DFT results

1. VNiZn (space group Pmmn): r²SCAN+SOC magnetocrystalline anisotropy constant 0.015 MJ/m³, E_MAE 0.0034 meV per magnetic atom
2. BaLaAuTe3 (space group P21/m), 197Au Mössbauer spectrum: r²SCAN+rVV10 QS(Au) 0.81 mm/s, V_zz(Au) 7.56 ×10²¹ V/m², EFG asymmetry parameter η at the Au site 0.20
3. Mn2AuN (space group P63/mmc): DFT (r2SCAN) Au quadrupolar coupling constant C_Q (absolute value) 86.0 MHz, highest zero-field quadrupole resonance frequency of the Au nuclei 48.2 MHz
4. HfTiO4 (space group P-1), Ti on Hf's site: r²SCAN with HSE06 band edges (2+/3+) charge transition level above the VBM 0.59 eV, (2+/3+) charge transition level below the CBM 4.33 eV, (0/2+) charge transition level above the VBM 0.94 eV, (0/2+) charge transition level below the CBM 3.98 eV, (-/0) charge transition level above the VBM 4.01 eV, (-/0) charge transition level below the CBM 0.90 eV
5. Zr2CoAu (space group Amm2), 197Au Mössbauer spectrum: DFT (r2SCAN) QS(Au) 3.86 mm/s, V_zz(Au) 36.3 ×10²¹ V/m², EFG asymmetry parameter η at the Au site 0.09
6. BaIrF6 (space group R-3), Ir-193 Moessbauer spectrometry: DFT (r2SCAN) QS(Ir) 7.05 mm/s, V_zz(Ir) 45.7 ×10²¹ V/m², EFG asymmetry parameter η at the Ir site 0.00
7. SrLa2Ru (space group R3m): DFT (r2SCAN) V_zz(Sr) 2.47 ×10²¹ V/m², EFG asymmetry parameter η at the Sr site 0.00, Sr quadrupolar coupling constant C_Q (absolute value) 18.2 MHz, highest zero-field quadrupole resonance frequency of the Sr nuclei 3.04 MHz, V_zz(Ru) -3.64 ×10²¹ V/m², EFG asymmetry parameter η at the Ru site 0.00
8. Zr2VNi (space group P4/mmm): r²SCAN+SOC Ni orbital moment for magnetization along the c axis 0.015 μB, m_L(Ni) with spins along the a direction 0.018 μB
9. CCTO (CaCu3Ti4O12), absolute temperature 300 K: DFT (r2SCAN) κ_lat 6.6 W/m-K, lattice thermal conductivity at a grain size of 100 nm 5.3 W/m-K, lattice component of thermal diffusivity 2.1 mm²/s
10. V4Mn5Fe (space group P4/mmm): r²SCAN+SOC magnetocrystalline anisotropy constant -0.25 MJ/m³, E_MAE -0.021 meV per magnetic atom
11. BiGeTe3 (space group P-31m), H in an interstitial position: DD-RSH-CAM (-/+) charge transition level above the VBM 0.33 eV, (-/+) charge transition level below the CBM 0.39 eV
12. CsVO3 (space group Pbcm), geometry optimized with r2SCAN: evGW0 computed band gap 6.04 eV; vs measured: band gap 3.1 eV (powder, 295 K, diffuse reflectance)
13. FePS (space group P21/c): HSE06+SOC relaxation-time-normalized electrical conductivity of the undoped crystal along its most conductive axis at 600 K 0.00011 ×10¹⁸ per Ω m s, relaxation-time-normalized electrical conductivity of the undoped crystal along its most conductive axis at 900 K 0.0085 ×10¹⁸ per Ω m s, second-largest principal value of intrinsic σ/τ at 600 K 6.8e-05 ×10¹⁸ per Ω m s, second-largest principal value of intrinsic σ/τ at 900 K 0.0059 ×10¹⁸ per Ω m s, undoped σ/τ along the least conducting axis at 600 K 6.8e-05 ×10¹⁸ per Ω m s, undoped σ/τ along the least conducting axis at 900 K 0.0053 ×10¹⁸ per Ω m s
14. Ti4CrRh3 (space group P4/mmm): DFT (r2SCAN) mean spins by Hirshfeld partitioning (Cr) 1.19 μB
15. Sr6Y2Ga4O15 (space group C2), Eu incorporated on the Y sublattice, Δμ at the growth limit of lowest defect ΔH_f: r²SCAN with HSE06 band edges ΔH_f (E_F = E_VBM + E_g/2) 0.11 eV
16. K4IrO5 (space group I4), 193Ir Mössbauer spectrum: DFT (r2SCAN) QS(Ir) 9.36 mm/s, V_zz(Ir) 60.7 ×10²¹ V/m², EFG asymmetry parameter η at the Ir site 0.00
17. Mg3Ir4Si (space group I4/mmm), 193Ir Mössbauer spectrum: DFT (r2SCAN) QS(Ir) -0.56 mm/s, V_zz(Ir) -3.57 ×10²¹ V/m², EFG asymmetry parameter η at the Ir site 0.41
18. Rb2BiMg3F12 (space group R-3m): DFT (r2SCAN) ΔH_f -3.18 eV atom⁻¹
19. YSc3S6 (space group P21/m): HSE06+SOC intrinsic S at T = 900 K along the principal axis with the smallest σ -7 μV K⁻¹
20. SrMnFeC2 (space group I-4m2): r²SCAN+SOC Fe orbital moment for magnetization along the c axis 0.008 μB, C orbital moment for magnetization along the c axis 0.002 μB, m_L(Mn) with spins along the a direction 0.006 μB, m_L(Fe) with spins along the a direction 0.039 μB, m_L(C) with spins along the a direction 0.000 μB
21. Ce2GeBr2 (space group R-3m): hybrid DFT (HSE06) computed band gap 0.76 eV
22. Sr2Hf3O8 (space group C2/m), Fe incorporated on the Hf sublattice, Wyckoff position 4h (0, 0.26, 0.5): r²SCAN with HSE06 band edges (2-/-) charge transition level above the VBM 4.06 eV, (2-/-) charge transition level below the CBM 1.89 eV, (3-/2-) charge transition level above the VBM 5.87 eV, (3-/2-) charge transition level below the CBM 0.08 eV
23. TiWCr (space group I4mm): DFT (r2SCAN) mean Cr spin magnetic moment including the spin polarization it induces 0.21 μB
24. LaPtAlGe2 (space group I4mm): DFT (r2SCAN) V_zz(Pt) -6.25 ×10²¹ V/m², EFG asymmetry parameter η at the Pt site 0.00